DFT results

* OsLaC2 in Cc, No. 9: r²SCAN calculated band gap 0.00 eV
* Nb2Br7F3 in P-1, No. 2: r2SCAN+rVV10 net moment 0.00 μB/atom
* BiVSc in I4/mmm, No. 139: GGA-PBE energy of formation -0.18 eV/atom
* CrVO4H in Pm, No. 6: r2SCAN+U+rVV10 fit to orders magnon bandwidth by the fit to orders 164 meV, spin-wave stiffness by the fit to orders 92 meV Å²
* PbSc2 in P6_3/mmc, No. 194: r²SCAN largest atomic moment 0.81 μB, magnetisation 0.32 T, size of the spin polarisation at Fermi level 50 %, lead of parallel spins over the best other order 48 meV per magnetic atom
* IrRuFe in Amm2, No. 38: r²SCAN volume 13.3 Å³/atom
* MoNbSi2N5 in R3m, No. 160: r²SCAN net moment 0.00 μB/atom
* Ir5FeMn3Sc in I4_1md, No. 109: GGA-PBE net moment 0.00 μB/atom
* ordered CrSBr0.5Cl0.5 in Pmm2, No. 25: r2SCAN+rVV10 fit to orders, mean field mean-field Curie temperature by the fit to orders 323 K
* ReTiPb2O6 in C2/m, No. 12: r2SCAN+U largest atomic moment 1.25 μB, magnetisation 0.00 T, lead of parallel spins over the best other order -139 meV per magnetic atom
* V2CuNaO6 in I222, No. 23: r²SCAN density 4.75 g/cm³, energy above competing phases 61 meV/atom, cohesive energy 5.29 eV/atom, states at Fermi level 0.16 per eV per atom
* Fe4CuNa3O8 in P1, No. 1: r²SCAN volume 12.8 Å³/atom
* Sc2Be3Ga in R-3m: r²SCAN volume 13.9 Å³/atom
* SnTl4S4 in P-42_1c, No. 114: r2SCAN+rVV10 density 6.53 g/cm³, energy above competing phases 35 meV/atom, cohesive energy 3.26 eV/atom; vs experiment: SnTl4S4 (monoclinic): density = 6.89 g/cm³
* Ga3Ti5 in I4/mcm, No. 140, compare: elements: GGA-PBEsol volume in PBEsol 15.74 Å³ per atom, formation energy in PBEsol -0.459 eV per atom, largest moment on an atom in PBEsol 0.34 μB; vs experiment: Ga3Ti5 (P63/mcm): volume = 16.55 Å³/atom (diffraction)
* Ca7As3 in P6_3mc, No. 186: the learned potential PET-MAD, at its own relaxed structure and not DFT's volume in a learned potential, at its own relaxed structure 29.79 Å³ per atom, formation energy in a learned potential, at its own relaxed structures -1.017 eV per atom, energy above rivals in a learned potential, at its own relaxed structures 20 meV per atom